Simulation summary

1. CsClF6 [R-3]: r2SCAN meta-GGA atomic volume 16.9 Å^3/atom
2. orthorhombic ordered Mg0.5Zn0.5O [Pmmn, No. 59], (100) slab, 9.0 Å film: DFT (PBEsol) ⟨dNN⟩ 2.033 Å, slab thickness between the outermost nuclei 7.486 Å, minimum distance between any two atoms 2.008 Å
3. CaPd2Au4 [I4/mmm]: DFT-LDA (remark: doubtful: it includes the strain energy of another functional's geometry) ΔEf -0.41 eV/atom
4. tetragonal Ba2TiMoO6 [I4/mmm, No. 139], S dopant on an O site (SO), 1 in 18: r²SCAN+rVV10 (remark: doubtful: it includes the strain energy of another functional's geometry) energy of substitution 4.25 eV
5. rhombohedral Pt4Cu3 [R3, No. 146], neutral vacant Pt site (VPt) (site 1 of 2), 28-atom cell: r2SCAN meta-GGA mean density of states in a window of roughly ±0.4 eV centred on EF 0.781 states/eV per atom
6. tetragonal RuPt2NiAl4 [I4/mmm, No. 139], Co dopant on a Ni site (CoNi), 1 in 4: SOGGA mean density of states in a window of roughly ±0.4 eV centred on EF 0.342 states/eV per atom
7. MgScPdNi [F-43m]: DFT-LDA mean density of states in a window of roughly ±0.4 eV centred on EF 0.621 states/eV per atom
8. SrPdAs [P63/mmc], Co substituting for Pd, 1 in 8: optB88-vdW (remark: doubtful) mean density of states in a window of roughly ±0.4 eV centred on EF 0.550 states/eV per atom
9. monoclinic Ba2In2O5 (barium indate) [C2/m, No. 12], (001) slab, 17.8 Å film: r²SCAN+D3(BJ)-ATM conduction band minimum below the vacuum level 3.36 eV
10. monoclinic ordered Sr0.25Ca0.75ZrO3 [Pm, No. 6]: DD-r²SCANH median energy of optical transitions 10.99 eV
11. monoclinic ordered In0.25Al0.75P [Pm, No. 6], Zn dopant on an Al site (ZnAl) (site 2 of 3), 1 in 12: HSE06 hybrid DFT calculated largest energy gap near the Fermi level 2.111 eV, calculated energy gap between occupied and unoccupied states 0.000 eV
12. MgSc2B6 [P6/mmm]: HSE03 mean density of states in a window of roughly ±0.4 eV centred on EF 0.165 states/eV per atom
13. SnSSe [P63mc]: DFT-LDA atomic volume 23.3 Å^3/atom
14. monoclinic Ba2BiSbO6 [C2/m, No. 12], (010) slab, 12.0 Å film: SevenNet-0+D3(BJ) (machine-learned potential) surface formation energy 1.06 J/m^2
15. rhombohedral In3Se2S2 [R3m, No. 160], neutral vacant S site (VS) (site 1 of 2), 28-atom cell, from the pure elements: DFT (PBEsol) defect formation energy 1.32 eV
16. orthorhombic BeHgS2 [Pmn21, No. 31], (100) slab, 5.5 Å film: r2SCAN meta-GGA VBM depth below vacuum 6.37 eV
17. open-framework silicon (Si24) [Cmcm, No. 63]: HSE06 hybrid DFT calculated largest energy gap near the Fermi level 1.047 eV, calculated energy gap between occupied and unoccupied states 1.047 eV; vs experiment: band gap = 1.29 eV (powder, optical absorption edge)
18. tetragonal Ti3Ir4In [P4/mmm, No. 123], neutral vacant In site (VIn), 32-atom cell: MS-PBEl mean density of states in a window of roughly ±0.4 eV centred on EF 0.520 states/eV per atom
19. hexagonal Zr10Ga3Bi3 [P-62m, No. 189], neutral vacant Ga site (VGa), 32-atom cell: r2SCAN meta-GGA mean outward relaxation of the nearest neighbours around the defect 0.028 Å, maximum atomic displacement in the host lattice 0.418 Å
20. monoclinic CuGe2P3 [Cc, No. 9]: DFT (PBEsol) atomic volume 19.0 Å^3/atom
21. monoclinic Ti4Si2CdSb5 [C2, No. 5], close pair: r2SCAN meta-GGA mean density of states in a window of roughly ±0.4 eV centred on EF 0.536 states/eV per atom, pair interaction energy (negative = attractive) 0.331 eV
22. monoclinic Ge3Si11 [Cm, No. 8], neutral vacant Si site (VSi) (site 3 of 11), 28-atom cell, Si-rich: PET-MAD-S 1.6 (machine-learned potential) defect formation energy 3.51 eV
23. Ta10Nb2Ru3 [Cm]: HSE06 hybrid DFT (remark: doubtful: it includes the strain energy of another functional's geometry) ΔEf -0.30 eV/atom
24. rhombohedral Ta2Nb2V3C7 [R-3m, No. 166], Si dopant on a C site (Si_{C}) (next to 6 V), 14.3% Si: DFT (PBEsol) mean density of states in a window of roughly ±0.4 eV centred on EF 0.556 states/eV per atom